First-principles data

r²SCAN gives orthorhombic CsRbBa2Hf2Ta2O12 in Pmma a surface energy weighted by Wulff facet area fractions of 0.26 J/m^2, a dominant facet family's share of the equilibrium crystal shape (ECS) area of 80 %, a Wulff shape flatness of 8.06, an elongation of the Wulff polyhedron of 1.02 and a Wulff shape sphericity Ψ of 0.49.

r²SCAN gives a monoclinic WMoC(210) slab in P21/c a γ_surf of 2.97 J/m^2.

r²SCAN predicts that tetragonal Mg2PdF6 in P42/mnm has a rigidity modulus of 38 GPa and an elastic modulus of 103 GPa.

an estimate of Ce³⁺'s light (r²SCAN+U ΔSCF and a learned potential's force constants, scaled to measurement) gives tetragonal strontium hafnate an estimated Eem (Ce³⁺, 5d→4f) of 3.63 eV.

r²SCAN predicts that the (121) surface of V6Mo5Ru in Immm has a γ_surf of 3.22 J/m^2.

HSE gives anatase-type tin dioxide a magnetic moment per atom of 0.00 μ_B/atom.

r²SCAN+rVV10 predicts that tetragonal AgAlBr4 (silver tetrabromoaluminate) in I-4 has a formation energy per atom of -0.99 eV/atom.

GGA-PBEsol gives a monoclinic Ca2MgMoO6(001) slab in P21/c a γ_surf of 1.18 J/m^2.

r²SCAN predicts that MgFe2O4 in Imma has a rigidity modulus of 82 GPa and an elastic modulus of 215 GPa. In experiments on MgFe2O4 (alloy, Fd-3m), the shear modulus is 80.1 GPa (ultrasonics at 300 MPa).

r²SCAN gives NaNbTe2 in P63/mmc a density of 6.04 g/cm3, a formation energy ΔEcp relative to the most competing phases of 12 meV per atom and a cohesive energy per atom of 3.78 eV/atom.

r²SCAN gives the (102) surface of MnCoSi2 in P21 a γ_surf of 1.82 J/m^2.

r²SCAN+rVV10 gives monoclinic KNbSe2 in P21/m a magnetic moment per atom of 0.00 μ_B/atom.

r²SCAN+rVV10 gives Sc2Al2Si11C11O6 in P3m1 a cell volume per atom of 10.5 A^3/atom.

r²SCAN+rVV10 predicts that a monoclinic MgZnP2Se6(010) slab in P21 has a γ_surf of 0.13 J/m^2.

derived from a search for surface states (r²SCAN) gives cubic ZrTe3O8 in Ia-3 (remark: a learned potential puts a cut that couldn't be used 0.10 J/m² lower; the crystal distorts in a learned potential) a semilocal Eg(surface)/Eg(bulk) of 78 %.

r²SCAN predicts that tetragonal CsRa2Nb3O10 in P4/mmm has a hydrogenic donor binding energy of 1.96 meV, a donor Bohr radius of 32.2 Å and an effective static dielectric constant seen by a point charge of 142.5.

r²SCAN gives a cubic Hf2ReCo(111) slab in Fm-3m a γ_surf of 2.64 J/m^2.

r²SCAN gives an orthorhombic CaNi2O4(113) slab in Fddd a γ_surf of 0.82 J/m^2.

r²SCAN+rVV10 predicts that monoclinic Bi4NbO7Cl3 in Pc has a density of 7.60 g/cm3, a formation energy ΔEcp relative to the most competing phases of 45 meV per atom and a cohesive energy per atom of 4.52 eV/atom.

r²SCAN+U gives monoclinic Cu2Ti3Ta2O13 in C2/c a mass loss as O2 in the first decomposition step of 3.8 %.

the study of adsorption in HSE06+D4 (starting from r²SCAN+rVV10's structures) gives a tetragonal K2Ag8MnAl5F28(001) slab in P4/m (slab: large) (remark: on one of two sides that nearly tie) a ΔE_ads(H2O) at the HSE06-D4 level of -0.86 eV.

r²SCAN predicts that hexagonal InHf2GeTe2 in P63/mmc has a compression modulus of 54 GPa.

r²SCAN gives the (001) surface of Pb2InTe2I in Cmcm a γ_surf of 0.18 J/m^2.

r²SCAN+rVV10 gives spinel CuIn5S8 a formation energy per atom of -0.75 eV/atom.